Calculated properties

1. rhombohedral SnSb2Se2Te2 [R-3m, #166], +1.6% equibiaxial strain in (0001): DFT (PBEsol) volume per atom 28.0 A^3/atom
2. monoclinic YLaO3 [C2/m, #12]: DFT (r2SCAN) volume per atom 15.0 A^3/atom
3. zinc-blende GaN [F-43m, #216]: PBE+D3(BJ) volume per atom 12.0 A^3/atom [observed: GaN (P63mc): volume 11.52 Å³/atom (diffraction)]
4. orthorhombic SiO2 [Pna21, #33], [001] axis strained uniaxially by +3.6%: non-SCC DFTB (tight binding) volume per atom 14.4 A^3/atom [observed: unstrained SiO2 (P3221): volume 12.58 Å³/atom (298 K, diffraction)]
5. SrAl2ZrO6 [P4/mmm], at 2 GPa: DFT (r2SCAN) volume per atom 9.9 A^3/atom
6. Cd3STe2 [Cm], -2.4% biaxial strain in the (001) plane: DFT (PBE) volume per atom 31.4 A^3/atom
7. tetragonal TaTiSr2Se6 [P4/mmm, #123]: SevenNet-l3i5 (machine-learned potential) volume per atom 26.3 A^3/atom
8. tetragonal SnSi9 [I-4, #82]: PET-OMat-S (machine-learned potential) volume per atom 21.6 A^3/atom
9. rhombohedral MnSe [R-3m, #166], +2% equibiaxial strain in (11-20): DFT (r2SCAN) volume per atom 20.5 A^3/atom [observed: unstrained MnSe (P63mc): volume 24.70 Å³/atom (diffraction)]
10. orthorhombic SnSi3Ge4 [Amm2, #38]: DFT (PBE) volume per atom 23.9 A^3/atom
11. orthorhombic MgGePb2N4 [Aem2, #39]: PET-OMat-S (machine-learned potential) volume per atom 15.7 A^3/atom
12. rutile-type RuO2, [001] axis strained uniaxially by +1%: GFN1-xTB (tight binding) volume per atom 10.6 A^3/atom [observed: unstrained RuO2 (P42/mnm): volume 10.45 Å³/atom (diffraction)]
13. monoclinic PtSr2SeO6 [C2/m, #12]: SevenNet-l3i5 (machine-learned potential) volume per atom 15.4 A^3/atom
14. rhombohedral Cr2O3 [R-3c, #167], -1% equibiaxial strain in (10-10): rigid-ion Morse (force field) volume per atom 9.7 A^3/atom [observed: unstrained Cr2O3 (R-3c): volume 9.64 Å³/atom (298 K, diffraction)]
15. RbCaBr2I [Pmma]: DFT (PBE) volume per atom 41.0 A^3/atom
16. rock-salt SnS [Fm-3m]: DFT (PBEsol) volume per atom 23.6 A^3/atom [observed: volume 24.39 Å³/atom (diffraction)]
17. Hg5S4Te [I-4m2]: Stillinger-Weber (force field) volume per atom 26.6 A^3/atom
18. rhombohedral Ni3TeP3Cl3 [R3, #146], [0001] axis strained uniaxially by -1.6%: PBE+D3(BJ) volume per atom 19.5 A^3/atom
19. Ga5AlPSb5 [Cm]: SevenNet-0 (machine-learned potential) volume per atom 28.4 A^3/atom
20. delta-VN: DFT (LDA) volume per atom 8.3 A^3/atom [observed: volume 8.77 Å³/atom (diffraction)]
21. orthorhombic Ni3PtFe2Mn2 [Amm2, #38], [100] axis strained uniaxially by +0.5%: PET-OMat-S (machine-learned potential) volume per atom 12.5 A^3/atom
22. trigonal Zn3CdS4 [P3m1, #156], +3% equibiaxial strain in (0001): DFT (PBEsol) volume per atom 21.3 A^3/atom
23. B1 AlP: PBEsol+D3 volume per atom 15.8 A^3/atom
24. cubic In [Pm-3m, #221]: PET-MAD-S 1.6 (machine-learned potential) volume per atom 27.7 A^3/atom [observed: In (I4/mmm): volume 26.14 Å³/atom (diffraction)]
25. InSc2AlS6 [R3]: DFT (PBEsol) volume per atom 20.0 A^3/atom
26. tetragonal ZnCd4Se5 [I-4m2, #119], [001] axis strained uniaxially by +0.8%: DFT (PBEsol) volume per atom 27.0 A^3/atom
27. tetragonal Zn8PdV3 [P4/mmm, #123]: MACE-MPA-0 (machine-learned potential) (remark: not the ground state) volume per atom 14.3 A^3/atom
28. GeSi2C2 [R3m], at 1 GPa: DFT (LDA) volume per atom 12.0 A^3/atom
29. tetragonal Mn6Tb2P5 [I4/mmm, #139]: DFT (PBE) volume per atom 14.2 A^3/atom
30. delta-TiN: DFT (PBEsol) volume per atom 9.3 A^3/atom [observed: volume 9.51 Å³/atom (diffraction)]
31. tetragonal TiHfSr3O7 [I4mm, #107], -2% equibiaxial strain in (110): DFT (r2SCAN) volume per atom 13.5 A^3/atom
32. triclinic SbAsTa2O8 [P1, #1]: DFT (r2SCAN) volume per atom 13.3 A^3/atom